formula & symmetry & case & expt. & method & result \\
\hline
Tl2Ge2S5 & C2/c & - & volume 26.24 Å³/atom (diffraction) & DFT (r2SCAN) & volume 27.3 Å³ per atom \\
SrAg5Bi3 & Cmcm & - & - & DFT (r2SCAN) & magnetic moment 0.00 μB/atom \\
Th5CdAs4 & R-3m & - & - & r2SCAN+rVV10 & compression modulus 95 GPa \\
Rh3Zn9As7 & P1 & spin polarization neglected & - & r2SCAN+rVV10 & density 7.20 g cm⁻³; E_coh 3.07 eV atom⁻¹; N(EF) 0.193 per eV per atom \\